Simulation summary

hcp Ti, -2.4% biaxial strain in the (0001) plane, other dimensions held by GGA-PBEsol => DOS within ~0.2 eV of E_F 1.029 states/eV per atom, orientationally averaged unscreened plasma frequency 3.979 eV, in-plane Drude plasma frequency 3.876 eV, c-axis unscreened plasma energy 4.175 eV, ⟨ρλ⟩ (orientational average) 11.44 10⁻¹⁶ Ω m², in-plane ρλ product 12.91 10⁻¹⁶ Ω m²; vs lab value: unstrained Ti (P63/mmc): plasma energy 2.52 eV (Drude fit by eye to infrared optical constants)
Ga3Pt2 (P-3m1), +1.5% biaxial strain in the (0001) plane, other dimensions held by PBE+SOC => DOS within ~0.2 eV of E_F 0.223 states/eV per atom